Computed values

Ta5VCN5 in P3m1 | DFT (r2SCAN) | lattice parameter a 2.930 Å | length of lattice vector c 17.01 Å
Ti5In3 in P63/mcm | DFT (r2SCAN) | lattice parameter a 8.059 Å | length of lattice vector c 5.441 Å
RuCo2Cu in P4/mmm | DFT (PBEsol) | lattice parameter a 3.631 Å | length of lattice vector c 3.517 Å
Ta2W3TiC6 in P4mm | DFT (r2SCAN) | lattice parameter a 3.105 Å | length of lattice vector c 13.16 Å
Ho3CuSiS7 in P63 | DFT (PBEsol) | lattice parameter a 9.764 Å | length of lattice vector c 5.586 Å [measured: a = 9.814 Å (hexagonal)]
Ba2YFe3O8 in P4/mmm, F substituting for O (site 3 of 3), 12.5% F | DFT (r2SCAN) (remark: not the ground state) | lattice parameter a 3.921 Å | length of lattice vector c 12.26 Å | ⟨dNN⟩ (dopant site, 2-fold coordination) 2.071 Å | change in cell volume per atom 3.326 %
Ni10Sn3 in P63/m, In_Sn center, site fraction 1/6 | DFT (r2SCAN) | lattice parameter a 6.992 Å | length of lattice vector c 7.685 Å | ⟨dNN⟩ (dopant site, 13-fold coordination) 2.689 Å | change in cell volume per atom 0.060 %
ordered Mg0.2Zn0.8Rh in P4/mmm | DFT (r2SCAN) | lattice parameter a 3.006 Å | length of lattice vector c 15.03 Å
chalcopyrite AgAlSe2, Ru_Ag center, site fraction 1/10 | hybrid DFT (HSE06) | lattice parameter a 5.985 Å | length of lattice vector c 11.02 Å | ⟨dNN⟩ (dopant site, 4-fold coordination) 2.589 Å | change in cell volume per atom -0.502 %
IrRhZnGa in F-43m, Pd_Ir center, with 12.5% palladium | DFT (r2SCAN) | lattice parameter a 6.000 Å | ⟨dNN⟩ (dopant site, 8-fold coordination) 2.620 Å | change in cell volume per atom 0.168 %
MgZn2Te3 in Cmc21 | hybrid DFT (HSE06) | lattice parameter a 4.405 Å | lattice parameter b 7.235 Å | length of lattice vector c 11.73 Å
Ca2RuSi2 in C2/m, Ge_Si center (3-fold site), site fraction 1/12 | DFT (r2SCAN) | lattice parameter a 10.88 Å | lattice parameter b 4.309 Å | length of lattice vector c 10.32 Å | ⟨dNN⟩ (dopant site, 3-fold coordination) 2.470 Å | change in cell volume per atom 0.456 %
RuRhZnSn in F-43m, Ag_Zn center, site fraction 1/8 | DFT (r2SCAN) | lattice parameter a 6.214 Å | ⟨dNN⟩ (dopant site, 8-fold coordination) 2.746 Å | change in cell volume per atom 0.895 %
AgZn2AlS4 in I-42m, Cd substituting for Zn, 1 in 8 | DFT (r2SCAN) | lattice parameter a 5.577 Å | length of lattice vector c 10.66 Å | ⟨dNN⟩ (dopant site, 4-fold coordination) 2.519 Å | change in cell volume per atom 1.667 %
Ni5Al3 in Cmmm, Ag_Ni center (next to 6 Al and 7 Ni), site fraction 1/20 | DFT (r2SCAN) | lattice parameter a 6.642 Å | lattice parameter b 7.451 Å | length of lattice vector c 3.746 Å | ⟨dNN⟩ (dopant site, 13-fold coordination) 2.647 Å | change in cell volume per atom 2.176 %
CrMoF6 in R-3, vanadium incorporated on the Mo sublattice, site fraction 1/4 | hybrid DFT (HSE06) | lattice parameter a 5.194 Å | length of lattice vector c 13.62 Å | ⟨dNN⟩ (dopant site, 6-fold coordination) 1.951 Å | change in cell volume per atom -1.186 %
ZnSiO3 in Ibam, Se_Si center, site fraction 1/8 | hybrid DFT (HSE06) | lattice parameter a 9.258 Å | lattice parameter b 10.50 Å | length of lattice vector c 5.646 Å | ⟨dNN⟩ (dopant site, 4-fold coordination) 1.812 Å | change in cell volume per atom -2.098 %
TeSe2, Bi_Te center in a sheet, site fraction 1/12 | hybrid DFT (HSE06) (remark: doubtful: the cells may differ in a second way, such as a distortion that only some of them made, so their differences needn't come from the stated change) | lattice parameter a 4.080 Å | lattice parameter b 5.211 Å | z_max − z_min of the atomic positions 1.920 Å | ΔA_atom/A_atom 5.446 %
ordered PbS0.2Se0.4Te0.4 in Cm, Au_Pb center (next to 2 S, 1 Se and 3 Te), site fraction 1/15 | DFT (r2SCAN) | lattice parameter a 14.85 Å | lattice parameter b 4.440 Å | length of lattice vector c 10.88 Å | ⟨dNN⟩ (dopant site, 6-fold coordination) 3.096 Å | change in cell volume per atom -1.756 %
Zr6PtSb2 in P31m, Ga substituting for Sb, 1 in 12 | DFT (r2SCAN) | lattice parameter a 7.842 Å | length of lattice vector c 3.700 Å | ⟨dNN⟩ (dopant site, 9-fold coordination) 2.960 Å | change in cell volume per atom -0.491 %
rock-salt CrN in Fm-3m, Li substituting for Cr, 1 in 16 | DFT (r2SCAN) (remark: not the ground state) | lattice parameter a 4.164 Å | ⟨dNN⟩ (dopant site, 6-fold coordination) 2.152 Å | change in cell volume per atom -1.346 %
wolframite-type GaTaO4, Cr_Ta center, site fraction 1/8 | hybrid DFT (HSE06) | lattice parameter a 4.578 Å | lattice parameter b 5.558 Å | length of lattice vector c 4.947 Å | ⟨dNN⟩ (dopant site, 6-fold coordination) 1.891 Å | change in cell volume per atom -0.983 %
HfZrTa2Te8 in P-3m1 | r²SCAN+D3(BJ) | lattice parameter a 3.835 Å | length of lattice vector c 27.16 Å
BaCoP2O7 in P-1 | DFT (r2SCAN) | lattice parameter a 5.320 Å | lattice parameter b 7.350 Å | length of lattice vector c 7.596 Å [measured: a = 5.323 Å (diffraction, on the paper's own axes)]
RbNaCdO2, thin (001)-oriented layer, ~7 Å thick, indexed on the ordered crystal's axes | DFT (PBEsol) | lattice parameter a 7.443 Å | lattice parameter b 10.02 Å | average nearest-neighbour interatomic distance 2.242 Å | z_max − z_min of the atomic positions 5.835 Å
Mg5Sn2 in Ibam | DFT (r2SCAN) | lattice parameter a 7.327 Å | lattice parameter b 14.06 Å | length of lattice vector c 6.269 Å | density 3.692 g/cm3 | average nearest-neighbour interatomic distance 2.966 Å | shortest nearest-neighbor distance 2.947 Å
PtNi4CuAl4 in Amm2 | DFT (r2SCAN) | lattice parameter a 3.338 Å | lattice parameter b 3.818 Å | length of lattice vector c 19.05 Å | density 8.224 g/cm3 | average nearest-neighbour interatomic distance 2.481 Å | shortest nearest-neighbor distance 2.418 Å
NbV2Al in Fm-3m, Ti_Nb center, site fraction 1/8 | DFT (PBEsol) | lattice parameter a 6.183 Å | ⟨dNN⟩ (dopant site, 8-fold coordination) 2.683 Å | change in cell volume per atom -0.146 %
InGa3NAs3 in Pm | DFT (r2SCAN) | lattice parameter a 5.425 Å | lattice parameter b 3.861 Å | length of lattice vector c 7.876 Å
SiO2 in I-42d, Li substituting for Si, 25% Li | DFT (r2SCAN) | lattice parameter a 5.210 Å | length of lattice vector c 8.485 Å | ⟨dNN⟩ (dopant site, 4-fold coordination) 1.917 Å | change in cell volume per atom 28.69 %
WPd4, thin (001)-oriented layer, thickness: approx. 8 Å | DFT (PBEsol) | lattice parameter a 6.167 Å | average nearest-neighbour interatomic distance 2.614 Å | z_max − z_min of the atomic positions 5.783 Å
Ru3Ir in P3m1, Pt substituting for Ir (site 2 of 3), 11.1% Pt | DFT (r2SCAN) | lattice parameter a 2.718 Å | length of lattice vector c 25.81 Å | ⟨dNN⟩ (dopant site, 12-fold coordination) 2.714 Å | change in cell volume per atom 0.192 %